DFT results

Crystal & Symmetry & Case & Method & Remark & Result & expt. \\
\hline
Mo2Pt3Au3 & P4mm, no. 99 & Zn on the Au site (next to 4 Au, 4 Mo and 4 Pt), 8.33% Zn doping & PBE & - & cell length a 3.978 Å; unit cell dimension c 8.287 Å; ⟨d⟩ from the doped site to its 12 NNs 2.831 Å; change in average atomic volume -0.507 % & - \\
CsCaH3 (cesium calcium hydride) & R-3m, no. 166 & neutral Ca vacancy defect, biaxial ε_∥ = -1%, (111) plane in the ordered lattice's basis, cell size 45 atoms, μ_i at pure-element values & MACE-MPA-0 (machine-learned potential) & - & E_f 5.37 eV & - \\
CuPt-ordered GaInAs2 & R3m & (11-20) surface, 8.3 Å film & LDA & - & theoretical band-gap energy 0.93 eV & Ga0.5In0.5As (alloy): band gap = 0.8 eV (polycrystal, 100 K, direct, n = 5e16 to 2.5e18 cm-3, photoconductivity) \\
InSbSe3 & - & neutral Se vacancy defect (next to 3 Sb) in a sheet, supercell size: 35 atoms & r2SCAN & - & thickness excluding van der Waals radii 6.769 Å; mean radial shift ⟨Δr⟩ of the defect's first neighbours (negative if inward) -0.168 Å; largest displacement magnitude among host-lattice atoms 0.253 Å & - \\
CsLi2AuS2 & C2/m & - & PBE & - & orientationally averaged effective hole mass (harmonic average) 1.631 m_0 & - \\
LiCaGaAs2 & P3m1, no. 156 & (11-20)-oriented surface, film 8.3 angstroms in thickness & PET-MAD-S 1.6 (machine-learned potential) & - & specific surface energy 0.65 J/m2 & - \\
Ga5AlSb6 & P3m1, no. 156 & neutral Al interstitial, supercell size: 36 atoms & PBEsol & doubtful & cell spin magnetic moment 0.002 μB; largest atomic spin magnetic moment 0.000 μB & - \\
In3AlN4 & P3m1, no. 156 & - & LDA & - & cell length a 3.389 Å; unit cell dimension c 11.08 Å & - \\
GeSb2Se2Te2 & - & neutral Sb vacancy defect (next to 6 Te) in a sheet, pure-element reservoirs, 28-atom supercell & PBEsol & doubtful & E_f 0.90 eV & - \\
ZnInGaTe4 & C2 & - & PBEsol & - & cell length a 8.461 Å; lattice constant b 12.14 Å; unit cell dimension c 5.988 Å; calculated density 5.802 g/cm³; average nearest-neighbour interatomic distance 2.667 Å; In–neighbour distance averaged over the 4 closest atoms 2.804 Å & - \\
Ga2TeSe & - & neutral Se on the Ga site (next to 1 Ga and 3 Se) in a sheet, supercell size: 36 atoms & PBE & doubtful & WF 5.34 eV & - \\
CrSBr & Pmmn & - & PBE & - & magnetic moment 1.00 μ_B/atom & saturation moment per atom = 0.9167 μB (orthorhombic layered van der Waals, single crystal, in a saturating field, magnetization) \\